DFT results

With PW91, we obtain for ZnCdS2 (P3m1, trigonal) a hole effective mass m_h* harmonically averaged over directions of 0.404 m0.
With PET-OMAD-S (machine-learned potential), we obtain for InGaAlAs3 (P1) a G_VRH of 30.95 GPa, a modulus of elasticity (Hill average) of 79.33 GPa, a highest Gamma-point phonon wavenumber of the calculated cell of 346.1 cm^-1 and a ΔE relative to the Cm configuration of 1.965 meV atom⁻¹.
With DFT (PBEsol), we obtain for HfZrV2O8 (C222) a magnetic moment of 0.2 μB/atom.
Calculations on PdCo3GeSi3 (R3, rhombohedral) with MACE-MPA-0 (machine-learned potential) yield a wavenumber of the lowest-lying optical phonon at the Brillouin zone centre (negative if imaginary) of 111.9 cm^-1.
Calculations on Pb2LaBa3 (Immm, orthorhombic) with DFT (PBEsol) yield a D(E) averaged from about 0.2 eV below to about 0.2 eV above E_F of 1.000 states/eV per atom, a G_VRH of 12.35 GPa and a modulus of elasticity (Hill average) of 31.72 GPa.
With MACE-MPA-0 (machine-learned potential), we obtain for L10 FeNi (P4/mmm, tetragonal) (+1% uniaxial strain along [100]) an average volume per atom of 11 Å³ per atom. Measurements on unstrained FeNi (P4/mmm) find a volume of 11.49 Å³/atom (diffraction).
With r2SCAN meta-GGA, we obtain for Al6N5As (Cm, monoclinic) a calculated density of 3.527 g/cm^3, a mean NN distance of 1.934 Å, a lattice parameter a of 12.01 Å, a b of 3.241 Å, a cell length c of 7.670 Å and an angle β between the conventional lattice vectors a and c of 104.6 °.
With DFT (PBE), we obtain for Ti3Bi4O12 (C2/m, monoclinic) (+0.8% biaxial strain in the (001) plane) an average volume per atom of 14 Å³ per atom. Experiment gives unstrained Ti3Bi4O12 (Fmmm) a volume of 12.97 Å³/atom (diffraction).